{"formula": "Ti5Si3", "sg": "I4/mcm", "xc": "r²SCAN", "mean atomic volume [Å^3/atom]": 15.2, "experiment": "Ti5Si3 (P63/mcm): volume 15.57 Å³/atom (diffraction)"}
{"formula": "CdI2-type HfTe2", "xc": "r2SCAN+D4", "formation energy from the elements [eV per atom]": -0.99}